Simulation summary

Crystal; Symmetry; Method; V/N [Å^3/atom]; lab value
tetragonal Ti₂NbRu₃; P4/mmm, No. 123; r2SCAN meta-GGA; 14.8; -
tetragonal Y₂MgAu₄In; P4/mmm, No. 123; r2SCAN meta-GGA; 20.8; -
LiYbPd2Sn4; Amm2; r2SCAN meta-GGA; 21.8; -
monoclinic C₁₂H₂₁NO₂; Cc, No. 9; r²SCAN+rVV10; 7.6; -
K4HgNp3O12; Im-3m; r²SCAN+U; 15.6; -
monoclinic RaPb₅S₆; C2/m, No. 12; r²SCAN+rVV10; 27.8; -
triclinic C₅H₁₂MnN₂O₉; P1̄, No. 2; r²SCAN+U+rVV10; 9.2; volume 9.84 Å³/atom (293 K, diffraction)
cubic BaRhSb; P2₁3, No. 198; r²SCAN+rVV10; 28.7; -
monoclinic Cs₅OBr₂; C2, No. 5; r²SCAN+rVV10; 53.3; -
tetragonal SrLa₂Cr₂O₇; I4/mmm, No. 139; r²SCAN+U; 12.7; -
NpI2Cl3; Imm2; r²SCAN+rVV10; 44.5; -
tetragonal MgNiPt₆; P4/mmm, No. 123; r2SCAN meta-GGA; 14.7; -
tetragonal La₅Ga₂Bi; I4/mcm, No. 140; r2SCAN meta-GGA; 31.8; -
trigonal RbMgPuCl₆; P3̄1c, No. 163; r²SCAN+U; 32.5; -
Ti2RhZn; P4/mmm; r2SCAN meta-GGA; 15.0; -
Rb2NpF8; I4/mmm; r²SCAN+U; 22.0; -
trigonal YHgTc₂O₈; P3̄m1, No. 164; r²SCAN+rVV10; 19.7; -
SrCuScSe3; Cmcm; r2SCAN meta-GGA; 22.7; -
rhombohedral Li₂BiPuO₆; R3̄, No. 148; r²SCAN+U; 12.9; -
Sc2Co2CuZn5; P4/mbm; r2SCAN meta-GGA; 14.7; -
tetragonal BaCaLa₂; P4mm, No. 99; r2SCAN meta-GGA; 44.9; -
triclinic Fr₂AgAsS₄; P1̄, No. 2; r²SCAN+rVV10; 30.7; -
hexagonal TiTaGe; P6̄2m, No. 189; r2SCAN meta-GGA; 16.3; -
triclinic C₈H₇N₃O₂; P1̄, No. 2; r²SCAN+rVV10; 9.3; volume 10.12 Å³/atom (298 K, diffraction)